formula & symmetry & observed & method & remark & result \\
\hline
zircon-type TmPO4 & - & bulk modulus = 144 GPa (zircon, 300 K, high-pressure XRD) & r2SCANh & - & K0 167 GPa \\
K2CrO4 & Pnma, No. 62 & refractive index = 1.722 (tarapacaite, α, orthorhombic, single crystal, at 589 nm) & BLYP & it relaxed far from the starting structure; of the electrons alone, at long wavelengths & refr. index 1.61; birefringence 0.00343 \\
KEuGeS4 & P2_1, No. 4 & - & vdW-DF3-opt2 & - & E_f -1.19 eV/atom \\
LaCuOTe & P4/nmm & band gap = 2.3 eV (ZrCuSiAs type, direct) & revPBE & - & calculated band gap Eg 1.26 eV \\
bixbyite In2O3 & Ia-3, No. 206 & volume = 12.94 Å³/atom (diffraction) & PBE0 & - & volume 13.0 A^3/atom \\
ZnCo2O4 & Fd-3m, No. 227 & - & B3LYP & the highest of several & zone-centre longitudinal optic mode frequency 720 cm-1 \\
RhGa3 & P4_2/mnm, No. 136 & RhGa3 (Cmc21): volume = 15.56 Å³/atom (diffraction) & vdW-DF3-opt2 & - & volume 17.6 A^3/atom \\
MgB4 & Pnma, No. 62 & - & r2SCAN & - & cohesive energy E_coh 5.45 eV/atom \\
orthorhombic PrScO3 & - & volume = 13.01 Å³/atom (298 K, diffraction) & r2SCAN & - & volume 13.2 A^3/atom \\
Fe2MnSi & Fm-3m, No. 225 & ordered moment = 2.3 μB (L2_1 full Heusler, for Mn, neutron diffraction) & AM05 & - & spin magnetic moment of Fe 0.47 μ_B; spin magnetic moment of Mn 2.40 μ_B \\
Ti2GeC MAX phase & P6_3/mmc, No. 194 & a = 3.078, c = 12.934 Å (298 K) & LDA & - & a-axis lattice constant 3.029 Å; cell parameter along the c axis 12.766 Å \\
tetragonal Mo2N & - & volume = 11.76 Å³/atom (diffraction) & PBE+D3 & - & volume 11.8 A^3/atom \\
defect chalcopyrite HgGa2Se4 & I-4 & a = 5.715, c = 10.78 Å (defect chalcopyrite, 298 K) & HSE06 & - & a-axis lattice constant 5.810 Å; cell parameter along the c axis 10.911 Å \\
C54-TiSi2 & - & shear modulus = 116.9 GPa (single crystal, Hill average of Nakamura's measured elastic constants), Young's modulus = 250 GPa, Poisson's ratio = 0.188 (single crystal, Hill average of Nakamura's measured elastic constants) & SCAN & - & isotropic modulus of rigidity 119 GPa; E_iso 283 GPa; Poisson coefficient ν in the isotropic approximation 0.186; elastic stiffness constant C11 323 GPa; elastic stiffness constant C12 25.8 GPa; elastic stiffness constant C13 90.2 GPa \\
β-FeB & - & formation enthalpy = -71.2 kJ/mol (orthorhombic) & PBEsol & - & E_f -0.44 eV/atom \\
scheelite LiYF4 & - & volume = 11.93 Å³/atom (diffraction) & PBE0 & - & volume 12.0 A^3/atom \\
Ce15B8N25 & R-3c & volume = 13.38 Å³/atom (diffraction) & r2SCAN+rVV10 & - & volume 12.5 A^3/atom \\
Be3Mn4Si3O12S & P-43n & - & rev-vdW-DF2 & - & elastic stiffness constant C33 158 GPa; elastic stiffness constant C44 51.0 GPa; elastic stiffness constant C66 51.0 GPa \\
WOCl4 & I4 & formation enthalpy = -161.7 kcal/mol, or -1.169 eV/atom & BEEF-vdW, with its ensemble's spread & - & E_f -1.32 eV/atom \\
BiMnO3 & C2/c & - & r2SCAN+U & with PBEsol+U's ε∞ & highest zone-center phonon frequency with LO-TO splitting 607 cm-1 \\
rock-salt KBr & Fm-3m & formation enthalpy = -94.12 kcal/mol, or -2.041 eV/atom (NaCl type, 298 K) & PBE+D3 & - & E_f -1.81 eV/atom \\
CsCl-type FeAl & - & Young's modulus = 261 GPa (B2) & r2SCAN & - & isotropic modulus of rigidity 56.2 GPa; E_iso 144 GPa; elastic stiffness constant C11 112 GPa; elastic stiffness constant C12 98.8 GPa; elastic stiffness constant C13 85.3 GPa; elastic stiffness constant C33 270 GPa \\
BaLa2ZnO5 & I4/mcm & static permittivity = 20.3 (polycrystal, microwave dielectric measurement) & revPBE+D3 & - & static dielectric constant 34.2 \\
Cs2CuCl4 & Pnma, No. 62 & a = 9.753, b = 7.609, c = 12.394 Å (powder XRD, on the paper's own axes) & optB86b-vdW & - & a-axis lattice constant 9.707 Å; unit-cell parameter b 7.495 Å; cell parameter along the c axis 12.215 Å \\